Computed values

(100) La3 Rh1 Se2 surface (space group I4/mmm), thickness t = 8.5 Å
functional: DFT (PBEsol)
remark: doubtful
density of states within about 0.2 eV of the Fermi energy: 0.860 states/eV per atom

As4 P4 Sc3 Y5 (space group C2/m)
functional: PET-OMAD-S (machine-learned potential)
bulk modulus B_0: 90 GPa

Mo1 Te2 (space group P6_3mc), sheet, 1-layer
functional: HISS
ionization potential (IP): 5.33 eV
measured: Mo1 Te2 (P63/mmc): ionisation energy 4.9 eV ((0001) face, photoemission)

BaSrZn4AlSn3 (space group I212121)
functional: hybrid DFT (HSE06)
cell volume per atom: 24.2 A^3/atom

Ge1 Li2 S4 Sn1 (space group Cm), Ga_Ge, sublattice concentration 1/4
functional: DFT (r2SCAN)
cell parameter a: 8.449 Å
b: 9.092 Å
unit-cell edge length c: 5.992 Å
average nearest-neighbor distance at the 4-coordinate dopant site: 2.276 Å
relative change in volume per atom: 0.186 %

IrRh5Al8 (space group P2/m)
functional: DFT (PBEsol)
E_form: -0.87 eV/atom

(100) Co3 Fe5 surface (space group I4/mmm), thickness t = 7.9 Å
functional: DFT (r2SCAN)
density of states within about 0.2 eV of the Fermi energy: 0.471 states/eV per atom
spin polarization P close to the Fermi level: -49.04 %
largest local magnetic moment (spin contribution): 3.077 μB

orthorhombic HgO, As_O, sublattice concentration 1/16
functional: r2SCAN+D3(BJ)
net magnetic moment of the simulation cell (spin only): 1 μB
largest local magnetic moment (spin contribution): 0.320 μB

(100) Ag2 Ga1 In1 Te4 surface (space group I-42m), thickness t = 12.5 Å
functional: HISS
computed lowest direct band-gap energy E_dir: 1.688 eV
measured: AgGa0.5In0.5Te2 (alloy, I-42d): band gap 1.12 eV (film, 295 K, optical absorption edge)

La1 Se2 Tl1 (space group R-3m)
functional: DFT (r2SCAN)
computed widest band gap in the vicinity of the Fermi level: 2.005 eV
computed energy of the lowest unoccupied state relative to the highest occupied state: 2.005 eV

Nb1 O3 Pb1 (space group Pm-3m), V_Pb^{×}, periodic cell with 40 atoms
functional: DFT (r2SCAN)
density of states within about 0.4 eV of the Fermi energy: 0.316 states/eV per atom

wurtzite-derived Zn2PN3, Se_N (next to 1 P), sublattice concentration 1/18
functional: hybrid DFT (HSE06)
computed widest band gap in the vicinity of the Fermi level: 1.474 eV
computed energy of the lowest unoccupied state relative to the highest occupied state: 1.132 eV
net magnetic moment of the simulation cell (spin only): 1 μB
largest local magnetic moment (spin contribution): 0.122 μB
measured: undoped Zn2PN3 (Cmc21): band gap 3.7 eV (powder, diffuse reflectance)

Al1 Pt2 Ti1 (space group P4/mmm), V_Ti^{×}, periodic cell with 32 atoms
functional: DFT (r2SCAN)
average nearest-neighbor outward relaxation at the defect site: -0.037 Å
maximum atomic displacement in the host lattice: 0.143 Å

Ag1 Ca4 Pd1 (space group P4/mcc)
functional: SevenNet-0 (machine-learned potential)
bulk modulus B_0: 28 GPa

(100) Ca1 Ga1 Rh2 Si1 surface (space group I4mm), thickness t = 6.2 Å
functional: DFT (r2SCAN)
work function: 4.04 eV

(100) Ir1 Ni2 Rh1 surface (space group I-4m2), thickness t = 3.6 Å
functional: PBEsol+DMFT
maximum dynamically screened moment of a d shell in the paramagnetic state: 0.385 μB
maximum equal-time d-shell moment: 1.288 μB
effective mass enhancement: 1.617